| Formula | Space group | System | Functional | Result |
|---|---|---|---|---|
| In2O3 | No. 148 | (21-34) face | r2SCAN | surface energy γ 1.3 J m-2 |
| CaLa5Si12ON21 | P1 | site: La1 | an estimate of Ce³⁺'s light (PBEsol ΔSCF and a learned potential's force constants) | estimated Ce³⁺ Stokes shift 0.38 eV; estimated bandwidth of each component of the Ce³⁺ emission doublet at 300 K 264 meV |